SrGeO3 (Pm-3m); DFT (r2SCAN); cohesive energy (Ec) 5.28 eV atom⁻¹
K4Nb6O17 (tetrapotassium hexaniobate) (Pna2_1, #33); r²SCAN+rVV10; cohesive energy (Ec) 6.27 eV atom⁻¹
rock-salt ytterbium(III) phosphide; r²SCAN+rVV10; cohesive energy (Ec) 4.36 eV atom⁻¹
Ba2GdInTe5 (Cmc2_1, #36); DFT (r2SCAN); cohesive energy (Ec) 3.99 eV atom⁻¹
dwornikite (NiSO4·H2O); r²SCAN+rVV10; cohesive energy (Ec) 4.36 eV atom⁻¹
isoferroplatinum (FePt3); DFT (r2SCAN); cohesive energy (Ec) 5.71 eV atom⁻¹
Na3AlF6 (P21/c), on the r2SCAN structure; RPA; cohesive energy (Ec) 4.46 eV atom⁻¹
wurtzite aluminium nitride; DFT (r2SCAN); cohesive energy (Ec) 5.83 eV atom⁻¹ [measured: cohesive energy = 5.835 eV per atom (wurtzite)]
L12 YPd3 (Pm-3m, #221); r²SCAN+rVV10; cohesive energy (Ec) 5.30 eV atom⁻¹
B1 lithium chloride; r²SCAN+rVV10; cohesive energy (Ec) 3.59 eV atom⁻¹ [measured: cohesive energy = 3.4 eV per atom]
Li (elemental lithium) (Im-3m, #229); DFT (r2SCAN); cohesive energy (Ec) 1.58 eV atom⁻¹ [measured: cohesive energy = 1.67 eV per atom (with the zero-point energy taken out)]
CeB4 (cerium tetraboride) (P4/mbm, #127); DFT (r2SCAN); cohesive energy (Ec) 6.41 eV atom⁻¹
Cs2CrO4 (Pnma), on the r2SCAN structure; diffusion Monte Carlo; cohesive energy (Ec) 4.07 eV atom⁻¹
cubic calcium titanium trioxide; DFT (r2SCAN); cohesive energy (Ec) 6.44 eV atom⁻¹
Cs2CdSn3Se8 (P2_12_12_1, #19); r²SCAN+rVV10; cohesive energy (Ec) 3.28 eV atom⁻¹
Rb3Ta2AsS11 (Cc, #9); DFT (r2SCAN); cohesive energy (Ec) 4.15 eV atom⁻¹
MoSi2-type Hf2Cu (I4/mmm, #139), based on the r2SCAN crystal structure; RPA; cohesive energy (Ec) 5.45 eV atom⁻¹
NaH (Fm-3m); DFT (r2SCAN); cohesive energy (Ec) 2.00 eV atom⁻¹ [measured: cohesive energy = 91.7 kcal/mol (atomization energy per formula unit)]
KTiO(AsO4) (KTA) (Pna2_1, #33); DFT (r2SCAN); cohesive energy (Ec) 5.18 eV atom⁻¹
Li3Al2 (R-3m, #166), based on the r2SCAN crystal structure; RPA; cohesive energy (Ec) 2.36 eV atom⁻¹
ZrPt (Cmcm), on the r2SCAN structure; RPA; cohesive energy (Ec) 6.89 eV atom⁻¹
La3S4 (I-43d); DFT (r2SCAN); cohesive energy (Ec) 5.83 eV atom⁻¹ [measured: cohesive energy = 971.2 kcal/mol]
pseudowollastonite-type strontium metasilicate, based on the r2SCAN crystal structure; RPA; cohesive energy (Ec) 5.99 eV atom⁻¹
Ba3MgNb2O9 (P-3m1); r²SCAN+rVV10; cohesive energy (Ec) 6.47 eV atom⁻¹
PbO (plumbous oxide) (P4/nmm, #129); r²SCAN+rVV10; cohesive energy (Ec) 4.25 eV atom⁻¹ [measured: cohesive energy = 3.4214 eV per atom (red, 0 K)]
Cr3C2 (Pnma), on the r2SCAN structure; RPA; cohesive energy (Ec) 5.13 eV atom⁻¹ [measured: cohesive energy = 5.59 eV per atom (from measured formation heat and elemental cohesive energies)]
euclase (BeAlSiO4(OH)); DFT (r2SCAN); cohesive energy (Ec) 5.95 eV atom⁻¹
chalcopyrite TlCuSe2; r²SCAN+rVV10; cohesive energy (Ec) 3.25 eV atom⁻¹
AlSb (aluminium antimonide) (F-43m, #216); r²SCAN+rVV10; cohesive energy (Ec) 3.51 eV atom⁻¹ [measured: cohesive energy = 694 kJ/mol (zincblende, 298 K, atomization enthalpy from thermochemical data)]
SrBi2O6 (P-31m, #162); r²SCAN+rVV10; cohesive energy (Ec) 4.23 eV atom⁻¹
CoP2 (P21/c); r²SCAN+rVV10; cohesive energy (Ec) 4.57 eV atom⁻¹
C11b moly disilicide; DFT (r2SCAN); cohesive energy (Ec) 5.45 eV atom⁻¹